Computed values

Q: What does PET-OMAD-S (machine-learned potential) give for 6H-ZnS (space group P6₃mc, hexagonal) (uniaxial [0001] strain of -4.5%)?
A: The atomic volume is 18.8 A^3/atom.
When unstrained ZnS (10-layer polytype, P63mc) is measured, the volume is 19.76 Å³/atom (diffraction).

Task: estimate the DFT-PBEsol result for beta-Ge3N4 (space group P63/m) (+1.5% uniaxial strain along [1-100]).
Answer: atomic volume 12.4 A^3/atom

Q: What does MACE-MPA-0 (machine-learned potential) give for cubic CdZnIn₄O₈ (space group F4̄3m, cubic) (uniaxial [001] strain of -0.75%)?
A: The atomic volume is 13.8 A^3/atom.

Q: What does DFT-PBE give for orthorhombic TlTaS₃ (space group Pnma, orthorhombic)?
A: The atomic volume is 24.5 A^3/atom.
When it is measured, the volume is 22.97 Å³/atom (diffraction).

Q: What does PET-OMat-S (machine-learned potential) give for rhombohedral Sr₃MgPtO₆ (space group R3̄c, rhombohedral) (uniaxial [11̄00] strain of -2.4%)?
A: The atomic volume is 13.8 A^3/atom.
Experiment gives unstrained Sr3MgPtO6 (R-3c) a volume of 13.56 Å³/atom (293 K, diffraction).

Q: What does PET-OMat-S (machine-learned potential) give for trigonal TaTi₅C₄Si₂ (space group P3̄m1, trigonal)?
A: The atomic volume is 12.3 A^3/atom.

Q: What does DFT-PBE give for rhombohedral MgInAlO₄ (space group R3m, rhombohedral) (uniaxial [11̄00] strain of -1%)?
A: The atomic volume is 11.5 A^3/atom.

Task: estimate the PET-OMat-S (machine-learned potential) result for tetragonal KTlTeCl₆ (space group P4/nmm, tetragonal).
Answer: atomic volume 31.1 A^3/atom

Q: What does DFT (LDA) give for monoclinic Cu₄InGa₃O₈ (space group C2/m, monoclinic) (-1.6% (001) biaxial strain)?
A: The atomic volume is 11.0 A^3/atom.

Task: estimate the PET-OMAD-S (machine-learned potential) result for monoclinic ordered Hf₀.₅Zr₀.₅O₂ (space group Pc, monoclinic) (-2.4% (001) biaxial strain).
Answer: atomic volume 10.7 A^3/atom

Task: estimate the DFT-PBEsol result for rhombohedral TiIn₃O₆ (space group R3, rhombohedral) (uniaxial [112̄0] strain of +1.2%).
Answer: atomic volume 12.3 A^3/atom

Q: What does PBE+D3(BJ) give for trigonal Ta₃WS₇Se (space group P3m1, trigonal)?
A: The atomic volume is 18.5 A^3/atom.

Q: What does DFT (r2SCAN) give for orthorhombic Nb₃MoRu₄ (space group Pmmm, orthorhombic) (at 5 gigapascals)?
A: The atomic volume is 15.3 A^3/atom.

Task: estimate the DFT-PBEsol result for trigonal Co₃Cu₂ (space group P3̄m1, trigonal) (uniaxial [0001] strain of +2.4%).
Answer: atomic volume 10.9 A^3/atom

Task: estimate the MACE-MPA-0 (machine-learned potential) result for Li7TaO6 (space group R3).
Answer: atomic volume 9.6 A^3/atom

Task: estimate the PET-OMat-S (machine-learned potential) result for orthorhombic ordered TaAs₀.₅P₀.₅ (space group Imm2, orthorhombic) (-2% (001) biaxial strain).
Answer: atomic volume 16.4 A^3/atom

Task: estimate the SevenNet-l3i5 (machine-learned potential) result for monoclinic In₂AlGaAs₄ (space group Pm, monoclinic) (uniaxial [100] strain of +1.5%).
Answer: atomic volume 26.8 A^3/atom

Task: estimate the PET-MAD-S 1.6 (machine-learned potential) result for TiMoRu6 (space group P-6m2).
Answer: atomic volume 14.0 A^3/atom

Q: What does rVV10 give for tetragonal MoAl₂ (space group I4/mmm, tetragonal)?
A: The atomic volume is 15.6 A^3/atom.

Q: What does DFT-PBE give for diamond-cubic Ge?
A: The atomic volume is 24.2 A^3/atom.
In the lab, Ge (Fd-3m) shows a volume of 22.64 Å³/atom (298 K, diffraction).

Task: estimate the DFT-PBE result for PtCdPb (space group P-42m).
Answer: atomic volume 24.3 A^3/atom

Q: What does DFT-PBE give for wurtzite SiGe (space group P63mc)?
A: The atomic volume is 22.1 A^3/atom.

Q: What does DFT-PBE give for HgSO4 (space group F-43m)?
A: The atomic volume is 25.8 A^3/atom.
When HgSO4 (Pmn21) is measured, the volume is 12.59 Å³/atom (diffraction).

Task: estimate the CHGNet 0.3.0 (machine-learned potential) result for Ti3V2Si3 (space group P63/mcm) (+1.5% biaxial strain in the (10-10) plane).
Answer: atomic volume 14.7 A^3/atom

Task: estimate the PBEsol+D3 result for tetragonal AlBN₂ (space group P4̄m2, tetragonal) (-2% (100) biaxial strain).
Answer: atomic volume 7.8 A^3/atom

Q: What does DFT-PBE give for thortveitite-type Zn₂P₂O₇?
A: The atomic volume is 11.2 A^3/atom.
In experiments on Zn2P2O7 (C2/c), the volume is 11.02 Å³/atom (350 K, diffraction).

Task: estimate the PBE+U result for tetragonal Li₂AgVO₃ (space group P4₂/mnm, tetragonal).
Answer: atomic volume 11.6 A^3/atom

Q: What does PET-OMat-S (machine-learned potential) give for orthorhombic YIn₃N₄ (space group Pmmm, orthorhombic)?
A: The atomic volume is 13.5 A^3/atom.

Q: What does r2SCAN+rVV10 give for CdI2-type MgCl₂?
A: The atomic volume is 22.1 A^3/atom.
Measurements on MgCl2 (P-3m1) find a volume of 22.68 Å³/atom (diffraction).

Task: estimate the SevenNet-0 (machine-learned potential) result for triclinic ordered Mg₀.₂₅Zn₀.₇₅O (space group P1, triclinic) (ordered Cm structure with 42% unlike-atom pairs).
Answer: atomic volume 12.4 A^3/atom

Task: estimate the MACE-MPA-0 (machine-learned potential) result for Nb₂CAs MAX phase (space group P6₃/mmc, hexagonal).
Answer: atomic volume 14.6 A^3/atom

Q: What does PET-OMAD-S (machine-learned potential) give for monoclinic GeC (space group Cm, monoclinic) (uniaxial [010] strain of +2.4%)?
A: The atomic volume is 12.5 A^3/atom.